Computed values

TaNbWMo3 (Pm)
functional: hybrid DFT (HSE06)
remark: doubtful: it includes the strain energy of another functional's geometry
formation energy from the elements: -0.15 eV/atom

HfSiO4 (I41/amd), +1% biaxial strain in the (100) plane
functional: DFT (r2SCAN)
lowest optical phonon frequency at Γ (imaginary shown as negative): 146.3 1/cm
lattice thermal conductivity (κxx + κyy + κzz)/3 at 300 K: 17.10 W m⁻¹ K⁻¹
phonon thermal conductivity κph in the plane normal to c at 300 K: 16.74 W m⁻¹ K⁻¹
κL along the c axis at 300 K: 17.81 W m⁻¹ K⁻¹
isotopically pure lattice thermal conductivity κ_pure at 300 K, averaged over x, y and z: 17.21 W m⁻¹ K⁻¹
measured: unstrained HfSiO4 (I41/amd): thermal conductivity = 11 W/(m K) (polycrystal, 295 K), thermal conductivity = 13.3 W/(m K) (polycrystal, 97.6% dense, 303 K, laser flash and hot disk)

Mg3Be2CdTe6 (Cm)
functional: PET-OMat-S (machine-learned potential)
shear sound speed (polycrystalline): 1.931 km/s
Debye temperature derived from elastic moduli: 205.9 K

CSe2 (Cmce), at 3 GPa
functional: PET-OMAD-S+D3(BJ) (machine-learned potential)
remark: doubtful: it relaxed to a cell whose proportions differ from the given one's by over 8%
V/N: 20.6 Å³ per atom

ScLa2Ga3 (P4/mmm)
functional: hybrid DFT (HSE06)
bulk elastic modulus: 63 GPa

RuPdZn2 (Fm-3m)
functional: HISS
V/N: 13.6 Å³ per atom

Zr2P2O (C2/m)
functional: AM05
density of states N(E) averaged over approximately EF ± 0.2 eV: 0.178 states/eV per atom

AgF2H (P63/mmc), +4.5% shear deformation between [1-100] and [0001]
functional: DFT-PBEsol
remark: without LO-TO splitting
top zone-centre optical mode: 2128 1/cm

YScCS (P-3m1)
functional: DFT-PBEsol
lowest optical phonon frequency at Γ (imaginary shown as negative): 83.65 1/cm

RuAl3 (Cmcm)
functional: BLYP
density of states N(E) averaged over approximately EF ± 0.2 eV: 0.428 states/eV per atom

ScRhNi2 (P4/mmm)
functional: DFT-PBEsol
V/N: 13.0 Å³ per atom

CaAl2TiO6 (R3)
functional: DFT-PBEsol
computed E_gap: 3.25 eV

RbGeSbBr6 (P312)
functional: DFT (r2SCAN)
formation energy from the elements: -1.06 eV/atom

RhPt2Si (C2/m)
functional: DFT-PBEsol
Debye temperature derived from elastic moduli: 309.0 K

SiC (Cmmm)
functional: HSE06+D3(BJ)
V/N: 14.1 Å³ per atom
measured: SiC (R3m): volume = 10.36 Å³/atom (diffraction)

Hf2W3VC6 (P3m1)
functional: r2SCAN+SOC
V/N: 10.7 Å³ per atom

LiGeP (P3m1)
functional: DFT-PBEsol
⟨ε∞⟩: 12.24
direction-averaged n(0): 3.498

PtNiCuAl3 (P3m1), uniaxially strained by +2.4% along [1-100]
functional: DFT (LDA)
V/N: 12.8 Å³ per atom

Ti3RuAl2 (P4/mmm)
functional: DFT (LDA)
density of states N(E) averaged over approximately EF ± 0.4 eV: 0.996 states/eV per atom

RhNiCu2 (Pmm2)
functional: DFT (r2SCAN)
computed E_gap: 0.00 eV

YIn2ScO6 (P1)
functional: DFT (r2SCAN)
lowest optical phonon frequency at Γ (imaginary shown as negative): 94.39 1/cm
⟨ε∞⟩: 4.152
direction-averaged n(0): 2.038

Ni2SiO4 (Fd-3m), +3% biaxial strain in the (111) plane, other dimensions held
functional: hybrid DFT (HSE06)
computed E_gap: 4.44 eV

MgCrTeO6 (P312)
functional: hybrid DFT (HSE06)
V/N: 10.8 Å³ per atom

Ba2TeSe2S (P1)
functional: WC
remark: doubtful: it includes the strain energy of another functional's geometry
ΔE_mix vs. P1 Ba2Se3S and P1 Ba2Te3S: -0.805 meV/atom